Computed values

formula & symmetry & case & method & remark & result & measured \\
\hline
BN & F-43m & - & GFN1-xTB (tight binding) & - & modulus of rigidity (Hill average) 359.4 GPa; VRH Young's modulus 824.7 GPa; total-energy difference E − E_P-6m2 -116.3 meV/atom & shear modulus = 399 GPa (zincblende, single crystal, Brillouin scattering), Young's modulus = 846 GPa (cubic, 298 K) \\
Ag2InGaO4 & P2/m, No. 10 & - & RPBE & doubtful: the gap is so narrow that the bands may be inverted & conduction-band effective mass 0.26 m0 & - \\
BaZr3O6 & P4/mmm, No. 123 & - & GGA-PBE & - & DOS within ~0.2 eV of EF 0.556 states/eV per atom & - \\
BaFCl & P4/nmm, No. 129 & using the PbFCl cell parameters & PET-OMat-S (machine-learned potential) & without LO-TO splitting & highest-frequency Γ mode without LO–TO splitting 321 cm-1 & - \\
Sb3Ga3P2As4 & Cm, No. 8 & - & PET-OMat-S (machine-learned potential) & without LO-TO splitting & highest-frequency Γ mode without LO–TO splitting 325 cm-1 & - \\
ordered Ga0.5Al0.5Sb & P-4m2, No. 115 & +3% axial strain in the [110] direction & GGA-PBE & - & volume 30.4 Å3/atom & - \\
W2GeSiO8 & Pmmm & +2.25% shear strain between [001] and [100] & PET-MAD-S 1.6 (machine-learned potential) & - & strain-induced change in total energy 2.487 meV/atom; shear stress τ 3.553 GPa & - \\
GaB5N5P & P3m1, No. 156 & - & MACE-MPA-0 (machine-learned potential) & doubtful: it includes the strain energy of another functional's geometry & enthalpy of formation -0.42 eV atom⁻¹ & - \\
Bi2Pd & I4/mmm & - & GGA-PBE & - & DOS within ~0.2 eV of EF 0.440 states/eV per atom & - \\
Zr4CP4 & I4/mmm, No. 139 & -0.75% (001) biaxial strain & SevenNet-0 (machine-learned potential) & - & volume 24.6 Å3/atom & - \\
PtZnSn2 & P-3m1, No. 164 & - & PET-OMAD-S (machine-learned potential) & - & enthalpy of formation -0.36 eV atom⁻¹ & - \\
h-BaTiO3 & - & - & GGA-PBE & - & frequency of the lowest Γ-point optical mode (negative values denote imaginary frequencies) -161.9 cm-1 & - \\
B1 AgCl & - & 2 GPa & GGA-PBE & - & hole effective mass (harmonic mean over directions) 0.665 m0 & - \\
CdS & P6_3/mmc, No. 194 & - & GGA-PBEsol & doubtful & low-frequency dielectric constant 30.2 & CdS (P63mc): static permittivity = 9.4 (low frequency) \\
Hg2ZnTe3 & Imm2, No. 44 & +1.5% (010) biaxial strain & PET-OMAD-S+D3(BJ) (machine-learned potential) & - & frequency of the lowest Γ-point optical mode (negative values denote imaginary frequencies) 17.18 cm-1 & - \\
LaAg2 & Imma, No. 74 & - & LDA (VWN) & - & calculated Eg 0.00 eV & - \\
GeSb2Te4 & R-3m & +0.5% biaxial strain in the (0001) plane & GGA-PBEsol & doubtful & DOS within ~0.2 eV of EF 0.336 states/eV per atom & - \\
InBSb2 & P3m1, No. 156 & - & PET-OMat-S (machine-learned potential) & - & B0 48 GPa & - \\
MoNbO4 & Cmmm & - & GGA-PBEsol & - & DOS within ~0.2 eV of EF 0.589 states/eV per atom & - \\
Ga6PAs4Sb & R3, No. 146 & using the In6PAs4Sb cell parameters & GGA-PBE & - & average nearest-neighbor distance 2.647 Å; average nearest-neighbor distance at the 4-coordinate Ga site 2.696 Å & - \\
YScO3 & Pm-3m, No. 221 & - & WC & doubtful: it includes the strain energy of another functional's geometry & total-energy difference E − E_R-3c 380.0 meV/atom & - \\
trigonal K3NaSe2O8 & - & - & r²SCAN & without LO-TO splitting & highest-frequency Γ mode without LO–TO splitting 929 cm-1 & - \\
NbAg & P4/nmm, No. 129 & -1% (001) biaxial strain & GGA-PBE & - & DOS within ~0.2 eV of EF 0.813 states/eV per atom; mean magnitude of the group velocity on the Fermi surface 4.004 10⁵ m/s & - \\
Ni2AgCuAl2 & Amm2 & on the lattice of Ni2AgCuIn2 & GGA-PBEsol & - & average nearest-neighbor distance 2.515 Å; d_avg (Al site to first-shell neighbours) 2.656 Å & - \\
NbWMo3 & Fmm2, No. 42 & - & MACE-MPA-0 (machine-learned potential) & - & volume 16.2 Å3/atom & - \\
ordered Sn0.5Ge0.5O2 & Pmn2_1, No. 31 & - & HSE06@PBE & - & calculated minimum direct energy gap 2.363 eV & - \\
Sc3V3Bi2 & Amm2, No. 38 & - & GGA-PBE & doubtful & longest Sc–neighbour distance in the first coordination sphere 3.245 Å & - \\
ScNbGa2Sb2 & Amm2, No. 38 & - & GGA-PBEsol & - & volume 19.4 Å3/atom & - \\
ordered Al0.5Ga0.5N & P3m1, No. 156 & 3 GPa & HSE & - & calculated Eg 4.02 eV & - \\
PdPtAu2 & P-6m2, No. 187 & - & LDA & - & DOS within ~0.2 eV of EF 0.553 states/eV per atom; mean magnitude of the group velocity on the Fermi surface 6.262 10⁵ m/s & - \\
ordered Mg0.5Zn0.5O & Pmn2_1, No. 31 & -0.8% (001) biaxial strain & HSE06@PBE & - & calculated minimum direct energy gap 3.533 eV & Mg0.5Zn0.5O (alloy, P63mc): band gap = 4.5 eV (film) \\
B2 HfPt & Pm-3m, No. 221 & - & PW91 & - & DOS within ~0.2 eV of EF 0.803 states/eV per atom; mean magnitude of the group velocity on the Fermi surface 6.268 10⁵ m/s & - \\